DFT results

At the DFT-PBE level, tetragonal O4SiSn [I4_1md] (uniaxially strained by -0.5% along [001]) shows a lattice constant a of 6.478 Å, a lattice constant c of 5.915 Å, a density of 5.641 g/cm³, a mean distance to the nearest neighbour of 1.821 Å, a shortest distance from Sn to its first shell of neighbours of 2.043 Å and a longest distance from Sn to its first shell of neighbours of 2.062 Å.

At the HSE06@PBE level, rhombohedral LiNb2O6Rb [R3] (in the unit cell of KLiNb2O6) shows a theoretical smallest direct gap of 5.952 eV.

At the LDA (VWN) level, orthorhombic MoW [Cmmm] (uniaxially strained by +1.6% along [001]) shows a density of states within about 0.2 eV of the Fermi level of 0.569 states/eV per atom and a mean Fermi velocity of 7.610 10⁵ m/s.

According to DFT (LDA), cubic manganese disulfide [Fd-3m] (remark: doubtful: it includes the strain energy of another functional's geometry) has a formation energy of -0.6 eV/atom. Experimentally, MnS2 (hauerite, Pa-3) has a formation enthalpy of -223.8 kJ/mol (298 K).

According to PBE+U, rhombohedral Co3Li4NiO8 [R-3m] has a lattice constant a of 5.697 Å and a lattice constant c of 14.17 Å.

At the DFT-PBEsol level, β-brass (CuZn) [Pm-3m] (remark: doubtful) shows a bulk modulus of 139 GPa. Measurements on CuZn (Pm-3m) find a bulk modulus of 116.2 GPa (from measured elastic constants).

At the PET-OMat-S (machine-learned potential) level, diamond (carbon) ((111) plane strained biaxially by -0.5%) (remark: without LO-TO splitting) shows a highest zone-center phonon frequency of 1263 cm-1. In the lab, unstrained C (diamond, Fd-3m) shows a highest zone-centre phonon of 1332 cm⁻¹ (single crystal, T2g, Raman).

According to DFT (LDA), orthorhombic AlBN2 [Amm2] (external pressure of 1 GPa) (remark: doubtful) has a hole mass (harmonic mean over directions) of 1.657 m_e.

At the rev-vdW-DF2 level, 1T-chromium disulfide shows a volume of 17 Å³/atom.

At the MACE-MPA-0 (machine-learned potential) level, orthorhombic B2CoMn [Pmn2_1] (under uniaxial strain of +1.6% in the [100] direction, other dimensions fixed) shows an energy relative to the unstrained cell of 2.098 meV/atom and a uniaxial stress, positive in tension of 5.409 GPa.

At the DFT-PBE level, rhombohedral AlTa2Zr3 [R32] shows a density of states within about 0.2 eV of the Fermi level of 1.044 states/eV per atom.

According to DFT-PBEsol, TiCoAgAl [P4mm] (-3.6% biaxial strain in the (001) plane) has a lattice constant a of 2.738 Å, a lattice constant c of 7.332 Å, a density of 7.302 g/cm³, a mean distance to the nearest neighbour of 2.529 Å, a shortest distance from Al to its first shell of neighbours of 2.436 Å and a longest distance from Al to its first shell of neighbours of 3.073 Å.

At the DFT-PBEsol level, cubic antiperovskite Ca3OPb (remark: doubtful) shows a shear modulus (Hill average) of 44.11 GPa, a Young's modulus (Hill average) of 105.4 GPa, an elastic constant C11 of 102.9 GPa, an elastic constant C12 of 34.74 GPa, an elastic constant C44 of 52.44 GPa and a Poisson's ratio (Hill average) of 0.194.

At the DFT-PBE level, tetragonal FN2RbW [P4/mmm] shows a formation energy of -0.7 eV/atom.

At the DFT-PBE level, cubic Cl6CsRbZr [F-43m] (uniaxially strained by -1.6% along [110]) shows a density of 2.931 g/cm³, a mean distance to the nearest neighbour of 2.752 Å, a shortest distance from Cs to its first shell of neighbours of 3.694 Å, a longest distance from Cs to its first shell of neighbours of 3.762 Å and a mean transverse strain of 0.451 %.

According to DFT (LDA), monoclinic Se4TiZr [P2/m] ((100) plane strained biaxially by +1.5%) has a volume of 22 Å³/atom. When unstrained Se4TiZr (P2/m) is measured, the volume is 23.13 Å³/atom (diffraction).

At the DFT (LDA) level, zinc-blende SiGe [F-43m] (+1% biaxial strain in the (001) plane) shows a theoretical smallest direct gap of 1.498 eV.

According to DFT (LDA), orthorhombic Cd3Mg4O7 [Imm2] has a volume of 13 Å³/atom.

According to DFT-PBEsol, trigonal MgO2Zn [P3m1] (uniaxially strained by -1% along [0001]) (remark: doubtful: the differences between the cells may be largely numerical noise or rounding) has a mean electron effective mass of 0.25 m_e.

At the HSE06@PBE level, B6P5N [Cm] (+3% shear strain between [100] and [010]) shows a theoretical smallest direct gap of 2.674 eV.

At the PBEsol+D3(BJ) level, S [Pnnm] (remark: doubtful: it includes the strain energy of another functional's geometry) shows an energy relative to the R-3 structure of -9.75 meV/atom.

According to DFT-PBEsol, a sheet of MoReTe4 (+0.8% uniaxial strain along the shortest lattice vector) has a density of states within about 0.2 eV of the Fermi level of 0.359 states/eV per atom, an energy relative to the unstrained cell of 0.520 meV/atom and a uniaxial stress, positive in tension of 0.705 N/m.

At the optB88-vdW level, tetragonal CaO6Ru2Sr [I-42m] shows a density of states within about 0.2 eV of the Fermi level of 0.538 states/eV per atom, a spin polarisation near the Fermi level of -31.84 % and a largest spin moment on one atom of 1.198 μB.

At the DFT-PBEsol level, rhombohedral Ge2MgO6Zn [R3] (uniaxially strained by +1.2% along [11-20]) shows a volume of 10 Å³/atom.